At the B3PW91 level, Ba$_{2}$PtH$_{4}$ (space group I4/mmm) shows a calculated minimum direct band gap of 2.987 eV.
At the r²SCAN level, MgTiRuIr (space group F-43m) shows an a of 6.149 Å, a mass per unit volume of 10.44 g/cc, a mean distance to the closest neighbouring atom of 2.662 Å, a minimum first-shell coordination distance d$_{min}$ of Ti of 2.662 Å and a maximum first-shell bond length around titanium of 2.662 Å.
According to HSE, Sc$_{3}$GeTe$_{2}$ (space group Immm) has a Debye temperature Θ$_{D}$ from the average sound velocity of 331.6 K.
At the PET-OMat-S (machine-learned potential) level, Co4NiPd3Si4 (space group I-42m) shows a lowest q = 0 optical phonon frequency ν$_{opt}$ (minus sign if imaginary) of -53.04 cm⁻¹.
At the BEEF-vdW level, Cu2CdSiS2Te2 (space group C2) (-2% uniaxial strain along [001]) shows a strain energy E$_{s}$ of 1.240 meV/atom and a σ$_{uniaxial}$ (tensile > 0) of -0.803 GPa.
According to GFN1-xTB (tight binding), AlB3N4 (space group P-43m) (-1.5% uniaxial strain along [110]) has a mean atomic volume of 7.2 Å³ per atom.
According to PET-MAD-S 1.6 (machine-learned potential), La3CAs (space group Pm-3m) has a polycrystalline longitudinal sound velocity of 4.279 km s⁻¹, a transverse acoustic velocity v$_{T}$ in polycrystalline form of 2.404 km s⁻¹ and a Debye temperature Θ$_{D}$ from the average sound velocity of 267.9 K.
According to HSE, Mg$_{2}$ZnSSe$_{2}$ (space group P3m1) has a calculated minimum direct band gap of 3.082 eV.
At the r²SCAN level, Al2Tl2OSe3 (space group P3m1) shows an effective mass of electrons of 0.27 mₑ.
In the lab, unstrained OsB2 (orthorhombic, Pmmn) shows a resistivity of 36 μΩ cm (ceramic, 300 K, four-probe ac resistivity). According to r²SCAN, orthorhombic osmium diboride (space group Pmmn) (+2% (001) biaxial strain) has an intrinsic resistivity at 300 K of 34.7 μΩ-cm.
According to r²SCAN, Cd$_{2}$SnPbGe$_{2}$P$_{2}$As$_{2}$ (space group P1) (-1.6% (100) biaxial strain) has a maximum first-shell bond length around phosphorus of 2.699 Å and an out-of-plane strain normal to (100) of 1.189 %.
At the PET-MAD-S 1.6 (machine-learned potential) level, half-Heusler ScPtSb (space group F-43m) (-2% biaxial strain in the (110) plane) shows a strain energy E$_{s}$ of 12.11 meV/atom and an average in-plane stress (tensile positive) of -4.623 GPa.
According to r2SCAN+D3(BJ), SnGe$_{2}$S$_{5}$Te (space group P1) has a mean atomic volume of 22.5 Å³ per atom.
According to r2SCANh, ordered AlP$_{0.5}$As$_{0.5}$ (space group P3m1) (-1.2% (0001) biaxial strain) has a calculated energy band gap of 2.51 eV.
At the M06-SX level, Mo$_{2}$WSe$_{6}$ (space group Cm) (P = 1 GPa) shows a calculated minimum direct band gap of 1.803 eV.
According to r²SCAN, LiLaNBr (space group R3m) has a mean atomic volume of 21.5 Å³ per atom.
At the HSE level, Ge$_{4}$SiC$_{3}$ (space group P3m1) shows a D(E) averaged from about 0.2 eV below to about 0.2 eV above E$_{F}$ of 0.144 states/eV per atom.
According to HSE, NiCu (space group I41/amd) (on the lattice of AuCu) has a total magnetic moment per atom of 0.49 μB per atom.
According to GGA-PBEsol, Sr$_{6}$Te$_{2}$S$_{3}$Se (space group C2) has a formation energy from the elements of -1.99 eV per atom.
When NaNO2 (Imm2) is measured, the volume is 13.00 Å³/atom (30 K, diffraction). At the r²SCAN level, NaNO2 (space group Imm2) shows a mean atomic volume of 13.0 Å³ per atom.
At the PET-OMat-S (machine-learned potential) level, Cs$_{2}$GeCl$_{5}$Br (space group I4mm) shows a lowest q = 0 optical phonon frequency ν$_{opt}$ (minus sign if imaginary) of 37.91 cm⁻¹.
Measurements on unstrained PbTe (rock salt, Fm-3m) find a band gap of 0.19 eV (4 K, earlier experiment). At the HSE level, rock-salt lead monotelluride (+2.4% uniaxial deformation along [111]) shows a calculated energy band gap of 0.97 eV.
According to rev-vdW-DF2, silicon monophosphide (space group P$\bar{3}$m1) ((0001) biaxial strain, ε$_{∥}$ = +1%, ε$_{⊥}$ = 0) has a strain energy E$_{s}$ of 2.470 meV/atom and an average in-plane stress (tensile positive) of 1.964 GPa.
At the r²SCAN level, CsPtH2 (space group Cmcm) shows a formation energy from the elements of -0.37 eV per atom.
At the r2SCAN+D3(BJ) level, SbAsTeSe$_{2}$ (space group Cm) shows a mass per unit volume of 5.743 g/cc, a mean distance to the closest neighbouring atom of 2.623 Å, an a of 14.20 Å, a cell parameter along the b axis of 3.976 Å, a length of lattice vector c of 9.955 Å and a β (conventional cell) of 97.09 degrees.
According to r2SCAN+SOC, Cs2ThSnS4 (space group P2/m) (remark: doubtful) has an orientationally averaged effective hole mass (harmonic average) of 0.493 mₑ.
According to r2SCAN+D3(BJ), ScBrI$_{2}$ (space group C2/m) has a mean atomic volume of 35.2 Å³ per atom.
At the r²SCAN level, NaCaLaBr$_{6}$ (space group P3) shows a lowest q = 0 optical phonon frequency ν$_{opt}$ (minus sign if imaginary) of 50.06 cm⁻¹, an average high-frequency dielectric constant of 3.816, a n$_{∞}$ (orientational average) of 1.954 and an optical anisotropy Δn (n$_{e}$ − n$_{o}$) of 0.040.
According to r²SCAN, BeCdSn2SbAs3 (space group Cm) (-2.4% biaxial strain in the (001) plane) has a lowest q = 0 optical phonon frequency ν$_{opt}$ (minus sign if imaginary) of 53.15 cm⁻¹.
At the r²SCAN level, ordered Al$_{0.6}$In$_{0.4}$As (space group Imm2) shows a mean atomic volume of 24.9 Å³ per atom.
According to LDA, CaTa2O6 (space group P-31m) (remark: without LO-TO splitting) has an ω$_{max}$(Γ) of 761 cm⁻¹.
At the BEEF-vdW level, GaBr$_{2}$I (space group P$\bar{1}$) shows a calculated energy band gap of 2.74 eV.